Simulation summary

formula  symmetry  case  functional  remark  result  experimental value
HfTi2CN2  P-3m1, trigonal  -  MACE-MPA-0 (machine-learned potential)  -  elastic stiffness c44 185.5 GPa; Hill-averaged Poisson ratio 0.223; longitudinal wave velocity of the polycrystalline aggregate 7.750 km s⁻¹; aggregate shear-wave velocity V_S 4.629 km s⁻¹; elastic Debye temperature θ_D 696.1 K  -
ordered Ta0.5Nb0.5C  R-3m, rhombohedral  vanadium dopant on a Ta site, substituted fraction x = 1/7  PBEsol  -  substitution energy E_sub 0.57 eV  -
InGaPAs  P3m1  -  PET-OMat-S (machine-learned potential)  -  average volume per atom 25.2 Å³/atom  -
ordered Si0.5Ge0.375Sn0.125  P3m1, trigonal  Bi dopant on a Sn site (BiSn), substituted fraction x = 1/4  r2SCAN  -  electronic density of states near the Fermi level (within about 0.4 eV) 0.143 states/eV per atom  -
BiSbTe3  P21/m, monoclinic  atomically thin sheet, 1L  optB86b-vdW  -  ionization potential (IP) 5.26 eV  -
Heusler FeCo2Si  -  -  r2SCAN  -  mean magnitude of the group velocity on the Fermi surface 7.958 10⁵ m/s; maximum atom-resolved spin moment 3.079 μB  ordered moment = 2.6 μB (L2_1 full Heusler, for Fe, 300 K, XMCD at L2)
zinc-blende GaN  F-43m  (110) surface, 11.3 Å film  r2SCAN  doubtful: it includes the strain energy of another functional's geometry  surface formation energy 1.98 J/m²  -
beta-trisilicon tetranitride  -  (0001) slab, 7.3 Å slab  r2SCAN  -  computed electronic band gap 2.39 eV  bulk Si3N4 (amorphous): band gap = 5.0 eV (298 K)